| crystal | symmetry | functional | remark | enthalpy of formation [eV/atom] | measured |
|---|---|---|---|---|---|
| K4OBr2 | I4/mmm | SevenNet-0 (machine-learned potential) | - | -1.5 | - |
| scheelite-type potassium tetraoxotechnetate(VII) | - | r2SCAN meta-GGA | - | -1.9 | formation enthalpy -1022 kJ/mol (assessed cycle from measured solution and combustion enthalpies) |
| monoclinic In3GaAl2As6 | Cm, no. 8 | SCAN+rVV10 | doubtful: it includes the strain energy of another functional's geometry | -0.4 | - |
| monoclinic ScSbO4 | P21/c, no. 14 | r²SCAN+D3(BJ) | - | -2.6 | - |
| monoclinic LaCu3P2 | C2/m, no. 12 | r2SCAN meta-GGA | - | -0.7 | - |
| cubic SrNiSi | P213, no. 198 | DFT (PBEsol) | - | -0.6 | - |
| tetragonal CaPb | P4/mmm, no. 123 | SOGGA | doubtful: it includes the strain energy of another functional's geometry | -0.5 | formation enthalpy -119.7 kJ/mol |
| Nb2PtAl3 | P63/mmc | r²SCAN+SOC | doubtful: it includes the strain energy of another functional's geometry | -0.8 | - |
| Ta3WCo6 | P1 | HSE06 hybrid DFT | doubtful: it includes the strain energy of another functional's geometry | 0.3 | - |
| triclinic SnGe2SiC2 | P1, no. 1 | r2SCAN meta-GGA | - | 0.5 | - |
| Ti2TaSn | P4/mmm | PET-OMat-S (machine-learned potential) | - | -0.3 | - |
| tetragonal Cu2NiAsS4 | I-42m, no. 121 | r2SCAN meta-GGA | - | -0.3 | - |